Simulation summary

indium phosphide (InP), -1% uniaxial strain parallel to [110] / GGA-PBEsol / volume: 25 Å³/atom; vs measured: unstrained InP (F-43m): volume 25.41 Å³/atom (diffraction)
SiTa (I-4m2, no. 119) / GGA-PBE / volume: 17 Å³/atom
PbSb (P-6m2, no. 187) / GGA-PBEsol / volume: 28 Å³/atom
PdCoOS (R3m, no. 160), +2.4% uniaxial strain parallel to [0001] / PET-OMat-S (machine-learned potential) / volume: 13 Å³/atom
InGa2N3 (P3m1, no. 156) / r²SCAN / volume: 13 Å³/atom
ordered W0.5Mo0.5SSe (P-6m2, no. 187), (0001) in-plane biaxial strain of +0.5% / PET-OMAD-S+D3(BJ) (machine-learned potential) / volume: 18 Å³/atom
Lu6ZnPbC2 (P4/mmm) / PET-MAD-S 1.6 (machine-learned potential) / volume: 21 Å³/atom
Rb2MnVF8 (P2/c, no. 13) / PBE+U / volume: 16 Å³/atom